Simulation summary

Formula & Symmetry & System & Functional & Remark & Highest zone-center phonon [cm⁻¹] & experiment \\
\hline
CdTa$_2$O$_6$ (cadmium metatantalate) & C2/m & - & DFT-PBEsol & without LO-TO splitting & 833 & - \\
BiNbZr & I4/mmm & - & DFT-r2SCAN & without LO-TO splitting & 215 & - \\
In$_2$B$_4$As$_3$Sb$_3$ & P3m1 & - & DFT-r2SCAN & without LO-TO splitting & 636 & - \\
In$_2$GaSbTe$_6$ & Pm & - & rVV10 & without LO-TO splitting & 154 & - \\
Al2ScSn & P4/mmm & - & DFT (LDA) & without LO-TO splitting & 293 & - \\
PdSr$_3$As$_4$ & Immm & - & DFT-HSE06 & without LO-TO splitting & 248 & - \\
3R-copper indium oxide & - & - & DFT-PBEsol & without LO-TO splitting & 656 & highest zone-centre phonon = 678 cm⁻¹ (3-layer polytype, powder, Raman) \\
SnPb$_3$Se$_4$ & R$\bar{3}$m & (0001)-plane biaxial strain: -3% & DFT (LDA) & without LO-TO splitting & 167 & - \\
L12 InPt$_3$ & Pm$\bar{3}$m & (111)-plane biaxial strain: +0.8% & DFT-HSE06 & without LO-TO splitting & 183 & - \\
MgLa2HfO6 & R-3 & - & MACE-MPA-0 (machine-learned potential) & without LO-TO splitting & 685 & - \\
GaTi$_2$N & R$\bar{3}$m & at 10 GPa & PET-OMAD-S (machine-learned potential) & without LO-TO splitting & 655 & - \\
Pd$_2$LaSr & P4/mmm & - & GAM & without LO-TO splitting & 135 & - \\
L12 Pd$_3$V & - & (111)-plane biaxial strain: +2.4% & DFT-r2SCAN & not the ground state; without LO-TO splitting & 205 & - \\
AlPSnS & P3m1 & - & vdW-DF3-opt1 & without LO-TO splitting & 377 & - \\
In6AlAs6Sb & R3m & at 2 GPa & DFT-r2SCAN & without LO-TO splitting & 366 & - \\
KHBr2 & R-3m & -1.2% uniaxial strain along [1-100] & PET-OMat-S (machine-learned potential) & without LO-TO splitting & 887 & - \\
AlCoRu & Cmcm & (001)-plane biaxial strain: +0.8% & DFT-r2SCAN & without LO-TO splitting & 418 & - \\
PtLi$_2$K$_2$O$_4$ & C2/m & [001] axis strained uniaxially by +0.5% & DFT-HSE06 & without LO-TO splitting & 713 & - \\
Rb4SSe & R-3m & - & r2SCAN+rVV10 & without LO-TO splitting & 169 & - \\
Zn$_2$CuTa$_3$ & P4/mmm & - & DFT-HSE06 & without LO-TO splitting & 229 & - \\
Zn$_2$Cd$_2$SeTe$_3$ & Pmm2 & - & Stillinger-Weber (force field) & without LO-TO splitting & 294 & - \\
GaAuMg & F$\bar{4}$3m & - & DFT-r2SCAN & without LO-TO splitting & 239 & - \\
Al$_2$Cd$_3$La & P6/mmm & - & DFT-PBEsol & without LO-TO splitting & 290 & - \\
V3P & Pm-3n & - & DFT-r2SCAN & without LO-TO splitting & 346 & - \\